Calculated properties

crystal, space group, case, functional, remark, result, experiment
tetragonal Rb2Zr2O5, P4/mmm, -, DFT-PBEsol, -, bulk modulus K 90 GPa, -
CsCl-type titanium aluminide, -, -, DFT-PBEsol, -, cell volume per atom 15.8 Å³/atom, -
cubic CaMgRb2F6, Fm-3m, +1% uniaxial strain along [001], PBEsol+D3, -, calculated band gap 6.53 eV, -
tetragonal Zr2Rh, I4/mcm, "-2.25% biaxial strain in the (001) plane, other dimensions held", DFT-r2SCAN, without LO-TO splitting, top zone-centre optical mode 212 cm^-1, -
monoclinic ordered Sc0.25In0.25Ga0.5N, Pm, +1.5% uniaxial strain along [100], DFT-HSE06, -, calculated band gap 2.48 eV, -
hexagonal SiO2 (silica), P6422, +4.5% biaxial strain in the (0001) plane, non-SCC DFTB (tight binding), -, ΔE vs. the undeformed cell 22.41 meV per atom; avg. in-plane stress (+ = tension) 6.174 GPa, -
rhombohedral ordered Sn0.2Si0.3Ge0.5, R3m, -, GFN1-xTB (tight binding), -, shear modulus (VRH average) 30.20 GPa; modulus of elasticity (Hill average) 78.97 GPa; elastic stiffness coefficient c11 112.0 GPa; elastic stiffness coefficient c12 47.85 GPa; elastic stiffness coefficient c13 42.22 GPa; elastic stiffness coefficient c33 126.3 GPa, -
cubic KI (potassium iodide), Fm-3m, -, DFT-PBEsol, -, static εr 5.4, static permittivity = 5.1
orthorhombic ordered Hf0.5Zr0.5SiO4, Immm, -, PBEsol+U, -, directionally averaged hole effective mass (harmonic mean) 1.664 m0, -
rhombohedral EuSrSeTe, R3m, -4.5% uniaxial strain along [0001], MACE-MPA-0 (machine-learned potential), -, ΔE vs. the undeformed cell 10.01 meV per atom; uniaxial stress σ (positive in tension) -2.052 GPa, -
triclinic ordered MgSn0.25Ge0.25Si0.5N2, P1, -1% uniaxial strain along [001], HSE06+D3(BJ), -, calculated direct band gap 4.245 eV, -
ReMnPt4Ga2, R-3m, -, DFT-PBEsol, -, unit-cell edge length a 4.314 Å; length of lattice vector c 21.93 Å; D_calc 16.37 g/cc; average nearest-neighbor distance ⟨dNN⟩ 2.586 Å; minimum first-shell distance around Ga 2.554 Å; distance from gallium to the furthest atom in its first coordination sphere 3.169 Å, -
tetragonal Sr2AuGaO4, P4/mmm, -, SevenNet-0 (machine-learned potential), -, formation energy from the elements -1.73 eV/atom, -
alpha-cesium lead chloride, -, -0.8% biaxial strain in the (001) plane, DFT-PBE, -, D_calc 4.003 g/cc; average nearest-neighbor distance ⟨dNN⟩ 3.081 Å; minimum first-shell distance around Cs 4.016 Å; distance from cesium to the furthest atom in its first coordination sphere 4.038 Å; out-of-plane strain ε⊥ for the (001) orientation 0.271 %, "unstrained CsPbCl3 (cubic perovskite, Pm-3m): density = 4.168 g/cm³ (323 K, X-ray density)"
orthorhombic WRu3O8, Cmmm, -, revPBE, -, cell volume per atom 11.1 Å³/atom, -
cubic Zn3Bi2, Pn-3m, at 1.5 GPa, PBE+D3(BJ), doubtful, mean density of states in a window of roughly ±0.2 eV centred on EF 0.276 states/eV per atom, -